Calculated properties

lanthanum oxide bromide (space group P4/nmm), on the r2SCAN structure by G0W0 from r2SCAN, plus r2SCAN's shift by spin-orbit coupling → calculated bandgap energy 6.06 eV; vs lab value: optical gap 5.35 eV (powder, diffuse reflectance edge)
ThNBr (space group P4/nmm) by GW (G0W0 from r2SCAN) → calculated bandgap energy 3.87 eV
monoclinic lanthanum orthovanadate, on the r2SCAN structure by G0W0 from HSE06 → calculated bandgap energy 5.86 eV; vs lab value: band gap 3.5 eV (monoclinic monazite, powder)
Ba₂ScCmO₆ (space group Fm3̄m) by HSE06 → calculated bandgap energy 0.26 eV
Cu₂HgSnTe₂S₂ (space group C2) by GW (G0W0 from HSE06) → calculated bandgap energy 0.66 eV
sodium strontium cadmium fluoride (NaSrCdF₆) (space group P312) by HSE06 → calculated bandgap energy 0.42 eV
aluminum chromium sulfide (Al₂CrS₄) (space group Fd3̄m) by HSE06 → calculated bandgap energy 0.98 eV
rubidium cadmium plutonium sulfide (Rb₄CdPu₃S₈) (space group R3̄m) by HSE06 → calculated bandgap energy 0.46 eV
Ba2LaZrO6 (space group C2/m) by HSE06 → calculated bandgap energy 0.17 eV
Cs2RbCdF6 (space group Fm-3m) by HSE06 → calculated bandgap energy 0.34 eV
Fe₃(AsO₄)₂(O₂)₄ (space group P1̄) by HSE06 → calculated bandgap energy 1.12 eV
RbCeSeS (space group R3m) by HSE06 → calculated bandgap energy 3.07 eV
Ag₂MoI₄O₁₄ (space group C2/c), on the r2SCAN structure by G0W0 from HSE06 → calculated bandgap energy 4.41 eV
strontium bismuth phosphide (Sr₆Bi₂P) (space group P2₁/c) by r2SCAN+rVV10 → calculated bandgap energy 0.27 eV
calcium zinc oxide (Ca₂ZnO₃) (space group Cmc2₁) by GW (G0W0 from r2SCAN) → calculated bandgap energy 4.84 eV
rubidium rhenium phosphide (Rb₆ReP₄) (space group P6₃mc) by r2SCAN+rVV10 → calculated bandgap energy 0.00 eV